{"compound": "NiIn2", "space_group": "Fm-3m", "method": "DFT (PBEsol)", "bulk elastic modulus [GPa]": 93}
{"compound": "CsKLi2ZrTe4", "space_group": "P2", "method": "PET-OMAD-S (machine-learned potential)", "bulk elastic modulus [GPa]": 13}
{"compound": "Cu1 Pt1 Zn4", "space_group": "C2/m, #12", "method": "PET-OMat-S (machine-learned potential)", "bulk elastic modulus [GPa]": 116}
{"compound": "stannite copper zinc tin sulfide", "experimental value": "Cu2ZnSnS4 (ordered kesterite, I-4): bulk modulus = 74 GPa (300 K, high-pressure powder XRD)", "method": "PET-OMAD-S (machine-learned potential)", "bulk elastic modulus [GPa]": 76}